Re₇B₃ in P6₃mc was studied in rev-vdW-DF2, where its electronic DOS in a window of about ±0.4 eV centered on the Fermi energy equals 0.517 states/eV per atom.
ordered Sn₀.₂₅Si₀.₇₅O₂ in Immm was studied in DFT (r2SCAN), where its lattice parameter along the a axis equals 5.645 Å, its unit cell dimension b equals 6.039 Å and its c lattice constant equals 6.248 Å.
When bulk NaYbS2 (R-3m) is measured, the optical gap is 2.7 eV (roughly, at an unstated temperature, by optical absorption). Within DFT-PBEsol, a (112̄0)-oriented NaYbS₂ surface in R3̄m (3.9 Å thick) (remark: 4f levels left out) is found to have a calculated electronic band gap of 3.09 eV.
The (11-20) surface of Fe2SeTe in P-6m2 (8.0 Å film) was studied in DFT-PBE, where its average nearest-neighbor distance ⟨dNN⟩ equals 2.485 Å, its film thickness (nucleus to nucleus) equals 8.568 Å and its shortest interatomic distance d_min equals 2.389 Å.
Within DFT (r2SCAN), a substitutional N impurity at the O site (4-fold site) in baddeleyite-type HfO₂ (doped with 6.25% nitrogen) is found to have a net spin magnetization integrated over the cell of 1 μB.
Within DFT-PBE, a neutral Mg-on-Zn antisite in Mg2ZnO3 in Pmmm (48-atom cell, from the pure elements) (remark: doubtful: it includes the strain energy of another functional's geometry) is found to have a ΔEf of -2.54 eV.
a (112̄0)-oriented PtCuAl₃ surface in P3m1 (8.5 Å thick) was studied in DFT-PBEsol (remark: doubtful: it includes the strain energy of another functional's geometry), where its surface energy σ equals 1.38 J/m2.
Mo3ReS8 in Pmm2 was studied in vdW-DF-cx, where its electronic DOS in a window of about ±0.4 eV centered on the Fermi energy equals 0.240 states/eV per atom.